Calculated properties

According to r2SCAN, Fe5Ni7 [P4/mmm] has a largest atom-resolved magnetic moment of 3.14 μ_B, a magnetisation μ_0M of 1.70 T, an absolute spin polarisation at the Fermi level of 48 % and a magnetic energy difference ΔE = E_other − E_FM (lowest-energy other order) of 45 meV per magnetic atom. At the r²SCAN+rVV10 level, NbCuTe2 [#11] shows a surface energy γ of the lowest-energy face in its most stable termination of 0.39 J m-2 and a work function of the most stable termination of the lowest-energy surface of 4.62 eV. According to r2SCAN, Cu18MnSr17P18 [#156] has a compression modulus of 67 GPa. At the the study of a defect (r²SCAN, along one configuration coordinate) level, N on O's site in Sr2HfO4 [P42/ncm] shows a defect emission linewidth (FWHM) at T = 300 K of 0.69 eV and a HR factor of the defect of 25.6. At the r2SCAN level, Er4P3Te [#194] shows a V/N of 23.4 Å³ per atom. At the r²SCAN+rVV10 level, a (0 1 0)-oriented surface of Cd2MgSe2S [#36] shows a surface energy of 0.53 J m-2. At the r2SCAN level, Sr2FeAlO6 [Fm-3m] shows a formation energy per atom of -2.62 eV/atom. According to r2SCAN, a (1 7 1)-oriented surface of CuZr2Ge4 [#63] has an E_vac − E_F of 4.40 eV. According to the study of adsorption in HSE06 (starting from r²SCAN's structures), a (1 0 3)-oriented surface of Ni2ZrSi2 [#139] has a hydrogen adsorption energy calculated with the HSE06 hybrid functional of -0.41 eV, a CH3 adsorption energy (HSE06) of 0.26 eV and an atomic hydrogen adsorption energy minus CH3 adsorption energy with the HSE06 hybrid functional of -0.66 eV. According to HSE06, BiGdSe3 [#160] has a calculated E_g of 1.70 eV. According to r2SCAN, Al3Si [#221] has a calculated E_g of 0.00 eV. At the r2SCAN level, the (0001) surface of Ca4N2HBr [R-3m] shows a surface energy of 0.54 J m-2. At the the study of a defect (r²SCAN, against HSE06's band edges) level, interstitial H (H_i) in ordered Cd0.25Zn0.75Se [#215] shows an E_f(defect) at E_F = (E_V + E_C)/2 for the most favorable chemical potentials of 1.75 eV. At the r2SCAN level, Zr4PTe5 [C2/m] shows a G of 37 GPa and a tensile modulus of 91 GPa. According to r2SCAN, the (011) surface of Ta3MoCo2 [Fmm2] (no spin) has a surface energy of 3.13 J m-2. At the r²SCAN+U level, a neutral O vacancy in NiO [Fm-3m] (O-rich) shows a formation energy E_f of 4.64 eV. At the r2SCAN level, a (2 2 -1)-oriented surface of ordered Zn2Sn0.125Si0.875O5 [#8] shows a surface energy of 0.68 J m-2. According to r2SCAN, RbC4O3N2H4I [P21/c] has an elongation of the crystal's equilibrium form of 1.262, a degree of flatness of the equilibrium particle shape of 1.67, a largest {hkl} Wulff area fraction of 30 % and a formation energy of a 5-nanometer particle of -0.716 eV/atom. According to HSE06+D3, β-SnS has a calculated E_g of 0.32 eV. As measured, SnS (orthorhombic, Pnma) has a band gap of 1.07 eV (ceramic). At the r²SCAN+rVV10 level, Al31AgSb8As24 [#160] shows a formation energy per atom of -0.44 eV/atom. At the the RPA on formation and cohesion (on r²SCAN's orbitals) level, η-AuSn4 [Ccce] (remark: from white Sn) shows a compound formation energy from RPA total energies of -0.07 eV/atom. In experiments on AuSn4 (η, Aea2), the formation enthalpy is -0.0802 eV/atom (273 K). At the r2SCAN level, TiFeAl [Amm2] shows a formation energy per atom of -0.34 eV/atom. According to r2SCAN, Ru2Ho3Ge3 [#63] has a crystallographic density D_x of 9.65 g/cm³, a ΔE vs. competing phases of 12 meV atom⁻¹ and a N(E_F) of 0.37 per eV per atom. According to r²SCANh, Be16Ge8Si8P31N [#1] has a formation energy per atom of -0.40 eV/atom.